Computed values

crystal & symmetry & functional & result & lab value \\
\hline
Mg-Zr-Ir-Cu compound MgZrIrCu & F$\bar{4}$3m, no. 216 & r2SCAN & states at Fermi level with spin-orbit coupling 0.58 per eV per atom; cohesive energy with spin-orbit coupling 4.89 eV/atom & - \\
Sr-Au-Zn compound Sr$_4$AuZn & P4/mmm, no. 123 & r2SCAN & volume 37 Å³/atom & - \\
W-Ni-Rh compound W$_3$NiRh$_4$ & I4/mmm, no. 139 & r2SCAN & colour CIELAB (L*) 84; colour CIELAB (a*) 0.00; colour CIELAB (b*) 0.00; colour CIELAB (C*) 0.00 & - \\
SrCo2Fe(PO4)3 & Imma & HSE06 & sizes of the largest moments within atomic spheres (Fe) 4.08 μB; sizes of the largest moments within atomic spheres (Co) 2.64 μB & - \\
ZrNiSb & Pnma & r2SCAN & states at the Fermi level 0.48 per eV per atom & - \\
sodium cerium sulfide NaCe$_5$S$_8$ & I$\bar{4}$, no. 82 & HSE06 & computed least direct gap 2.82 eV & - \\
Rb$_6$AuBr$_2$Cl$_3$ & C2/m, no. 12 & r²SCAN+rVV10 & mean Bader charge (Rb) 0.84 e; mean Bader charge (Au) -0.78 e; mean Bader charge (Br) -0.83 e; mean Bader charge (Cl) -0.86 e & - \\
Mg-Pt-Al compound MgPtAl$_3$ & Pnma, no. 62 & r2SCAN & reflectance (450 nm) 66 %; reflectance (550 nm) 67 %; reflectance (633 nm) 67 %; reflectance (650 nm) 67 % & - \\
vanadium arsenide V$_5$As & Cmmm, no. 65 & r2SCAN & colour CIELAB (L*) 78; colour CIELAB (a*) 1; colour CIELAB (b*) -1; colour CIELAB (C*) 1 & - \\
iron cobalt zinc nitride Fe$_2$CoZnN & P4/mmm, no. 123 & r2SCAN & bulk modulus 196 GPa & - \\
barium lead selenide Ba$_4$PbSe$_5$ & I4, no. 79 & HSE06 & computed least direct gap 3.11 eV; computed band gap with spin-orbit coupling 2.71 eV; computed least direct gap with spin-orbit coupling 2.72 eV & - \\
ZrTiPt6 & P4/mmm & r2SCAN & unscreened plasma energy of free electrons 2.09 eV; least unscreened plasma energy over polarisations 2.03 eV; lowest plasmon 12.35 eV; sunlight absorbed by an opaque piece 42 %; daylight through a 10 nm film 9 %; width of hyperbolic range 0.00 eV & - \\
CdHg$_2$GeF$_6$ & #12 & r²SCAN+rVV10 & volume 17 Å³/atom & - \\
Cr-Au-Zn compound CrAu$_{14}$Zn & Amm2, no. 38 & r2SCAN & formation energy 0.0 eV/atom & - \\
Y2RuGa8 & P4/mmm & r2SCAN & bulk modulus 86 GPa & - \\
BaZr(BO$_3$)$_2$ & R$\bar{3}$, no. 148 & r2SCAN & distance to the next valence band 0.03 eV & - \\
Hf-Pt compound Hf$_2$Pt & I4/mmm, no. 139 & r2SCAN & colour CIELAB (L*) 80; colour CIELAB (a*) 1; colour CIELAB (b*) 4; colour CIELAB (C*) 5 & - \\
Ca-La-Co compound CaLa$_{12}$Co$_6$ & Im$\bar{3}$, no. 204 & r2SCAN & volume 29 Å³/atom & - \\
Sr$_3$(BO$_3$)$_2$ & R$\bar{3}$c, no. 167 & GW (G0W0 from r²SCAN) & computed band gap 7.4 eV & - \\
In2VO5 & Pna21 & r²SCAN+U & mean spins with what they induce (V) 1 μB & - \\
barium aluminum germanide Ba$_3$Al$_2$Ge$_4$ & C2/m, no. 12 & r2SCAN & mean Bader charge (Ba) 1.25 e; mean Bader charge (Al) 1.39 e; mean Bader charge (Ge) -1.63 e & - \\
YNi3Ga2 & P6/mmm & r2SCAN & volume 15 Å³/atom & volume = 14.99 Å³/atom (diffraction) \\
Ca3GaSn12 & P4/mmm & r2SCAN & resistivity times mean free path along worst axis 22.5 ×10⁻¹⁶ Ω m² & - \\
Zn2VO3(PO4) & Cm & r2SCAN & electrons per atom (filled shells, Zn 3d) 9.9; band centre from the valence band top (filled shells, Zn 3d) -4.23 eV; electrons per atom (filled shells, V 3d) 2.9; band centre from the valence band top (filled shells, V 3d) -3.68 eV; electrons per atom (filled shells, P 3p) 1.0; band centre from the valence band top (filled shells, P 3p) -5.45 eV & - \\
InRuCa$_2$N & #123 & r2SCAN & interband ε2 (0.5 eV) 23; interband ε2 (0.75 eV) 54; interband ε2 (1 eV) 35; interband ε2 (1.25 eV) 28; interband ε2 (1.5 eV) 29; interband ε2 (2 eV) 16 & - \\
Gd3VO7 & C2221 & r2SCAN & gap slope with pressure -0.3 meV/GPa; computed gap slope with log volume 0.04 eV; computed least direct gap slope with log volume -0.81 eV; log moment slope with log volume 0.03; hydrostatic bulk modulus 144 GPa & - \\
potassium lead plutonium chloride KPbPuCl$_6$ & P4$_2$nm, no. 102 & r²SCAN+U & formation energy -2.0 eV/atom & - \\
RaRuTeO$_6$ & P312, no. 149 & r2SCAN & mean Bader charge (Ra) 1.75 e; mean Bader charge (Ru) 1.89 e; mean Bader charge (Te) 3.30 e; mean Bader charge (O) -1.16 e & - \\
Ca-La-Co-Sn compound CaLa$_2$CoSn & P4/mmm, no. 123 & r2SCAN & permittivity at 633 nm (ε1) -0.15; permittivity at 633 nm (ε2) 14 & - \\
strontium nickel copper phosphide Sr$_3$Ni$_2$Cu$_2$P$_4$ & P$\bar{3}$m1, no. 164 & r2SCAN & reflectance (450 nm) 28 %; reflectance (550 nm) 37 %; reflectance (633 nm) 33 %; reflectance (650 nm) 35 % & - \\
Y-Mg-Rh compound Y$_2$MgRh$_2$ & C2/c, no. 15 & r2SCAN & resistivity times mean free path along worst axis 25.6 ×10⁻¹⁶ Ω m² & - \\
Rb$_2$KWO$_3$F$_3$ & Fmm2, no. 42 & HSE06 & computed band gap 4.9 eV & - \\